defect chalcopyrite CdGa2Se4 (I-4), neutral selenium-site vacancy (V_Se), periodic cell with 35 atoms / DFT-r2SCAN / computed widest DOS gap near the Fermi level EF 2.011 eV / computed energy separation between the highest filled and lowest empty states 2.011 eV [observed: undoped CdGa2Se4 (defect chalcopyrite, I-4): band gap 2.43 eV (298 K)]
ordered Sc0.75Al0.25N (Pm-3m) / RPBE / B0 192 GPa
Sc4IrCuAl2 (R-3m), neutral Sc vacancy (next to 4 Al, 3 Cu and 1 Ir), under +0.5% of biaxial strain in the (0001) plane ({111} on the underlying cubic axes), 32-atom cell / DFT-PBE / mean outward displacement of first-shell atoms from the defect site -0.576 angstrom / maximum atomic displacement in the host lattice 1.004 angstrom
ordered Mg0.75Hg0.25S0.25Te0.75 (11-20) surface (P3m1), 4.5-Å-thick slab / HSE06@PBE / computed band-gap energy 3.15 eV
ZnGeN2 (11-20) surface (R3m), 9.7-Å-thick slab / DFT (LDA) / electron affinity χ 5.33 eV
TiAl4 (001) surface (Immm), 14.0-Å-thick slab / DFT (LDA) / E_vac − EF 4.70 eV
rutile GeO2 (P42/mnm), neutral O vacancy, 24-atom cell, O-rich / SevenNet-0 (machine-learned potential) / formation energy 4.73 eV
Li2GeO3 (110) surface (Cmc21), 9.5-Å-thick slab / DFT-PBEsol / computed minimum direct band gap 3.515 eV [observed: bulk Li2GeO3 (Cmc21): optical gap 6.0 eV]
YSc2InN4 (I-4m2) / DFT-PBEsol (remark: without LO-TO splitting) / maximum zone-center phonon frequency (no LO-TO splitting) 508 cm⁻¹
SnGe3O8 (Cmmm), neutral Sn-on-Ge antisite (site 1 of 2), 24-atom cell, from the pure elements / DFT (LDA) / formation energy 0.73 eV
Hf3Se2S3Te, two-dimensional (2D) nanosheet / DFT-PBE / electron affinity χ 4.92 eV
CoIr3Ga12 (Amm2) / DFT-PBEsol / calculated density 9.055 g/cm^3 / mean nearest-neighbour (NN) spacing 2.417 angstrom / unit-cell parameter a 6.569 angstrom / b-axis lattice constant 9.045 angstrom / lattice parameter c 9.088 angstrom / mean separation ⟨d⟩ between iridium and its 8 closest neighbors 2.519 angstrom
CrNbSe4 (P2/m), sheet, 1 layer / rev-vdW-DF2 / computed band-gap energy 0.00 eV
BiSbTe3, neutral Bi-on-Sb antisite in a sheet, 20-atom cell / HSE06@PBE / ionization potential (IP) 5.45 eV
layered Li2MnO3 (C2/m), phosphorus-for-oxygen substitution (P_O) (site 2 of 2), 1-in-18 replacement / DFT-r2SCAN / unit-cell parameter a 5.010 angstrom / b-axis lattice constant 8.613 angstrom / lattice parameter c 5.120 angstrom / average of the 6 shortest interatomic distances from the doping site 2.291 angstrom / relative change in volume per atom 5.548 %
SbAs7 (Pm), phosphorus-for-arsenic substitution (P_As) (site 7 of 7), 1-in-28 replacement / DFT (LDA) / electronic density of states near the Fermi level (within about 0.4 eV) 0.165 states/eV per atom
orthorhombic PtSi (Pnma), (010) surface, 7.2 Å film / DFT-PBE / E_vac − EF 4.92 eV [observed: PtSi (Pnma): work function 4.97 eV]
Ti2VCN2 (P-3m1) / DFT (LDA) (remark: doubtful: it includes the strain energy of another functional's geometry) / formation enthalpy -1.51 eV per atom
ordered In0.75Ga0.25N (Pm), silicon-for-nitrogen substitution (Si_N) (site 4 of 4), 25% Si-doped / DFT (LDA) / computed energy separation between the highest filled and lowest empty states 0.000 eV
Mg5In (P-62m), (10-10) surface, 19.2 Å film / revPBE / E_vac − EF 2.85 eV
Bi2CoAlO6 (Pmm2), neutral O vacancy (next to 1 Al), 30-atom cell, from the pure elements / rev-vdW-DF2 (remark: not the ground state) / formation energy 3.63 eV
CoNi2Si6 (P-3m1) / WC / computed band-gap energy 0.00 eV
Tl2CO (11-20) surface (P3m1), 5.8-Å-thick slab / MACE-MPA-0 (machine-learned potential) / surface energy per unit area 0.57 J m-2
W3S5Te (Cm), sheet, 1 layer / revPBE (remark: doubtful) / CBM effective mass 0.45 m0